Simulation summary

crystal, symmetry, system, functional, calculated widest band gap in the vicinity of the Fermi level [eV], calculated E_gap (HOMO-LUMO) [eV], lab value
Ga3Al3PAs5, Pmm2, "neutral P antisite on the Al site (P_Al) (site 1 of 2), simulation box of 24 atoms", hybrid DFT (HSE06), 0.545, 0.114, -
La2Si2O7, P1, "S at the O position (S_O) (site 1 of 14), 1/28 substitution", hybrid DFT (HSE06), 5.359, 5.359, -
InGa5Sb6, P3m1, -, hybrid DFT (HSE06), 0.423, 0.423, -
MgBeSi2As4, I-4, -, hybrid DFT (HSE06), 1.802, 1.802, -
scheelite LuVO4, -, -, DFT-PBEsol, 2.546, 2.546, LuVO4 (I41/amd): band gap 3.79 eV (normal-incidence reflectance maximum)
In2PAs, R3m, "Si substituting for P (site 1 of 4), 1 in 12", hybrid DFT (HSE06), 0.642, 0.000, -
orthorhombic RbKAuSb, Ama2, "neutral rubidium antisite on the potassium site, simulation box of 32 atoms", DFT (r2SCAN), 1.330, 1.330, -
K2YScTe4, P2/m, -, hybrid DFT (HSE06), 1.795, 1.795, -
HgAt2, P42/nmc, "Li at the Hg position (Li_Hg), 1/8 substitution", HSE06+D3(BJ), 1.219, 0.000, -
minium (Pb3O4), -, -, DSH, 2.718, 2.718, band gap 2.1 eV (n-type)
Mg2Zn3Se2Te3, Cm, "Cu substituting for Zn (site 1 of 3), 1 in 9", hybrid DFT (HSE06), 1.224, 0.000, -
ordered MoS0.75Se0.75Te0.5, Cm, "neutral S vacancy (V_S) (site 3 of 3), simulation box of 24 atoms", HSE06+D3(BJ), 0.386, 0.386, -